Calculated properties

formula & symmetry & system & theory & remark & result & experiment \\
\hline
IrCo & R-3m, #166 & biaxially strained by -1.6% in the (11-20) plane & DFT-PBEsol & - & net spin moment 0.00 μB per atom & - \\
ordered ZrSSe0.5Te0.5 & P3m1, #156 & - & PBE+D3(BJ) & - & density ρ 5.276 g/cm³; mean distance to the closest neighbouring atom 2.665 angstrom; lattice constant a 3.608 angstrom; mean Zr-site bond distance (CN = 6) 2.689 angstrom & - \\
ordered BiGa0.5In0.5O3 & P-6m2, #187 & - & MACE-MPA-0 (machine-learned potential) & - & V/N 14.7 Å^3/atom & - \\
BiVSe4 & Cmcm, #63 & - & SCAN & doubtful: it includes the strain energy of another functional's geometry & heat of formation -0.35 eV atom⁻¹ & - \\
Nb3MoN4 & Pmm2 & +1.5% uniaxial strain along [010] & DFT (r2SCAN) & - & V/N 10.8 Å^3/atom & - \\
Al8C3N4 & R-3m, #166 & at 10 GPa & r²SCAN+D4 & - & mean density of states in a window of roughly ±0.4 eV centred on E_F 0.090 states/eV per atom & - \\
polar orthorhombic ZrO2 & - & biaxially strained by -3% in the (001) plane & WC & - & average electron effective mass 1.07 m_0 & - \\
SrZn13 & Fm-3c, #226 & biaxially strained by -1% in the (001) plane & DFT-PBEsol & - & density ρ 7.288 g/cm³; mean distance to the closest neighbouring atom 2.567 angstrom; minimum first-shell distance around Zn 2.490 angstrom; first-shell Zn bond distance (max.) 2.912 angstrom; strain along the (001) plane normal 0.481 % & - \\
BaHoFe4O7 & P2_1, #4 & - & PBE+U & - & lattice constant a 6.348 angstrom; length of lattice vector b 9.224 angstrom; lattice constant c 6.366 angstrom; lattice parameter β (conventional cell) 91.30 degrees & - \\
GaBNAs & P-6m2, #187 & uniaxially strained by +2% along [11-20] & PBE+D3(BJ) & - & calculated smallest valence-to-conduction band gap at the same k-point 0.784 eV & - \\
delta′-NbN & P63/mmc & - & DFT-PBEsol & - & heat of formation -1.55 eV atom⁻¹ & NbN (phase not stated): formation enthalpy = -59 kcal/mol (298 K) \\
BaLaBiCl8 & C2 & +2% uniaxial strain along [010] & HSE06@PBE & - & calculated band-gap energy 4.43 eV & - \\
Na2Sb2O3S3 & R3 & - & SevenNet-l3i5 (machine-learned potential) & - & V/N 19.4 Å^3/atom & - \\
Pb5C4Ge & R3m, #160 & - & PET-MAD-S 1.6 (machine-learned potential) & - & heat of formation 1.26 eV atom⁻¹ & - \\
HfWO4 & Cmmm, #65 & uniaxially strained by -3% along [001] & DFT (r2SCAN) & - & mean density of states in a window of roughly ±0.2 eV centred on E_F 0.621 states/eV per atom; energy relative to the unstrained structure 6.539 meV per atom & - \\
Ge3Si3N8 & Pm & -1% uniaxial strain along [001] & DFT-PBE & - & calculated smallest valence-to-conduction band gap at the same k-point 3.554 eV & - \\
CrIr3 & Pm-3m & - & DFT-PBEsol & without LO-TO splitting & ω_max(Γ) 188 cm^-1 & - \\
TaMo & Pm-3m, #221 & biaxially strained by +1.5% in the (111) plane & DFT (r2SCAN) & - & mean density of states in a window of roughly ±0.2 eV centred on E_F 0.629 states/eV per atom; average v_F 7.495 10⁵ m/s; energy relative to the unstrained structure 6.411 meV per atom; average of the two in-plane principal stresses (tension taken as positive) 4.339 GPa & - \\
TiCoCu2 & P4mm, #99 & - & DFT-PBEsol & - & heat of formation -0.12 eV atom⁻¹ & - \\
WTeMo2O12 & Cm & - & DFT-PBEsol & - & lattice constant a 10.69 angstrom; length of lattice vector b 10.69 angstrom; lattice constant c 3.866 angstrom; density ρ 5.225 g/cm³; mean distance to the closest neighbouring atom 1.818 angstrom; lattice parameter β (conventional cell) 90.04 degrees & - \\
ordered YGa0.5Al1.5N3 & P3m1, #156 & - & PET-OMAD-S+D3(BJ) (machine-learned potential) & - & B_0 210 GPa & - \\
CoAu2Cu & C2/m, #12 & biaxially strained by +2% in the (100) plane & revPBE & - & net spin moment 0.43 μB per atom & - \\
rock-salt AlN & - & biaxially strained by -0.8% in the (111) plane & PBE+D4 & without LO-TO splitting & ω_max(Γ) 497 cm^-1 & AlN (F-43m): highest zone-centre phonon = 646 cm⁻¹ (film, infrared spectroscopic ellipsometry) \\
PbAs2S4 & Pnma, #62 & (010) in-plane biaxial strain of +1.5%, no out-of-plane cell relaxation & PBEsol0 & - & calculated band-gap energy 2.11 eV & - \\
Ga3Sb2P5 & Cm, #8 & keeping the Ga3Al2P5 lattice & HSE03 & doubtful: a control may not isolate what it is meant to, or may not be quite as described & calculated band-gap energy 0.00 eV & - \\
full-Heusler FeCo2In & - & biaxially strained by +3% in the (001) plane & DFT-PBE & - & calculated band-gap energy 0.00 eV & - \\
Co3NiSi4 & R3, #146 & - & PET-OMat-S (machine-learned potential) & - & heat of formation -0.57 eV atom⁻¹ & - \\
ordered ZnS0.5Se0.5 & P3m1, #156 & biaxially strained by +2% in the (0001) plane & DFT-PBEsol & - & lattice constant a 3.959 angstrom; lattice constant c 6.302 angstrom; density ρ 4.695 g/cm³; mean distance to the closest neighbouring atom 2.369 angstrom; minimum first-shell distance around Zn 2.328 angstrom; first-shell Zn bond distance (max.) 2.453 angstrom & - \\
VReSe4 & P-6m2, #187 & at 6 GPa & DFT (LDA) & - & mean density of states in a window of roughly ±0.2 eV centred on E_F 0.783 states/eV per atom; largest local magnetic moment (spin contribution) 0.000 Bohr magnetons & - \\
LaYO3 & P3m1, #156 & - & vdW-DF-cx & - & calculated band-gap energy 3.98 eV & - \\
YSc2InN4 & P2/m, #10 & - & LAK & - & V/N 12.9 Å^3/atom & - \\
HfCoNiSi2 & I-4m2 & - & PET-OMat-S (machine-learned potential) & - & heat of formation -0.74 eV atom⁻¹ & - \\